compound & symmetry & theory & result & experiment \\
\hline
BaIn4Si3 & P4/mmm & DFT (PBE) & calculated density 5.352 g/cm³; mean nearest-neighbour (NN) spacing 2.872 Å; a-axis length 4.766 Å; c 9.298 Å; mean distance d_avg of the 11 nearest atoms from the In site 3.296 Å & - \\
Pt₃Zn₃Ga₂ & Pmm2 & DFT (PBEsol) & calculated density 13.17 g/cm³; mean nearest-neighbour (NN) spacing 2.635 Å; a-axis length 4.132 Å; unit cell dimension b 5.618 Å; c 5.002 Å; mean distance between the Ga site and its first-shell neighbors 2.736 Å & - \\
InHF & F-43m & DFT (PBE) & calculated density 5.090 g/cm³; mean nearest-neighbour (NN) spacing 2.426 Å; a-axis length 5.603 Å; mean distance d_avg of the 8 nearest atoms from the In site 2.426 Å & - \\
CaMnNiP₂ & I4̄m2 & DFT (PBEsol) & calculated density 5.044 g/cm³; mean nearest-neighbour (NN) spacing 2.379 Å; a-axis length 3.779 Å; c 9.944 Å; mean distance d_avg of the 4 nearest atoms from the Ni site 2.230 Å & - \\
1T-titanium(IV) selenide & P3̄m1 & PBE+D3(BJ) & calculated density 5.546 g/cm³; mean nearest-neighbour (NN) spacing 2.542 Å; a-axis length 3.482 Å; c 5.871 Å; mean distance d_avg of the 6 nearest atoms from the Ti site 2.542 Å & density 5.26 g/cm³ (hexagonal), a = 3.527, c = 5.994 Å (1T, normal (high-temperature) phase) \\
ordered CoGe₀.₂₅Si₀.₇₅ & Pm & DFT (PBEsol) & calculated density 7.005 g/cm³; mean nearest-neighbour (NN) spacing 2.270 Å; a-axis length 5.313 Å; unit cell dimension b 2.929 Å; c 5.980 Å; conventional unit-cell parameter β 90.09 deg & - \\
ordered Cd₀.₅Zn₀.₅Se₀.₅Te₀.₂₅S₀.₂₅ & P31m & DFT (PBEsol) & calculated density 5.471 g/cm³; mean nearest-neighbour (NN) spacing 2.481 Å; a-axis length 7.180 Å; c 13.73 Å & - \\
Co₃Pd₂Si₁₀ & C2/m & DFT (PBEsol) & calculated density 5.422 g/cm³; mean nearest-neighbour (NN) spacing 2.300 Å; a-axis length 6.647 Å; unit cell dimension b 3.832 Å; c 16.28 Å; conventional unit-cell parameter β 97.98 deg & - \\
wurtzite Si₀.₅Ge₀.₅ & - & DFT (PBE) & calculated density 3.821 g/cm³; mean nearest-neighbour (NN) spacing 2.418 Å; a-axis length 3.941 Å; c 6.508 Å; shortest Si–X distance (X any atom) 2.418 Å & - \\
ordered Al₀.₇₅Ga₀.₂₅Sb₀.₅As₀.₅ & Pmm2 & DFT (PBEsol) & calculated density 4.358 g/cm³; mean nearest-neighbour (NN) spacing 2.531 Å; a-axis length 4.187 Å; unit cell dimension b 4.188 Å; c 11.82 Å; mean distance d_avg of the 4 nearest atoms from the Ga site 2.559 Å & - \\
thiospinel CuIr2S4 & Fd-3m & DFT (PBE) & calculated density 7.815 g/cm³; mean nearest-neighbour (NN) spacing 2.347 Å; a-axis length 9.931 Å; mean distance d_avg of the 6 nearest atoms from the Ir site 2.382 Å & density 7.84 g/cm³ (cuproiridisite), a = 9.85 Å (cubic spinel, 300 K, powder XRD) \\
BaMnWSiO6 & F-43m & DFT (PBEsol) & calculated density 6.673 g/cm³; mean nearest-neighbour (NN) spacing 2.118 Å; a-axis length 7.926 Å; mean distance d_avg of the 12 nearest atoms from the Si site 2.803 Å & - \\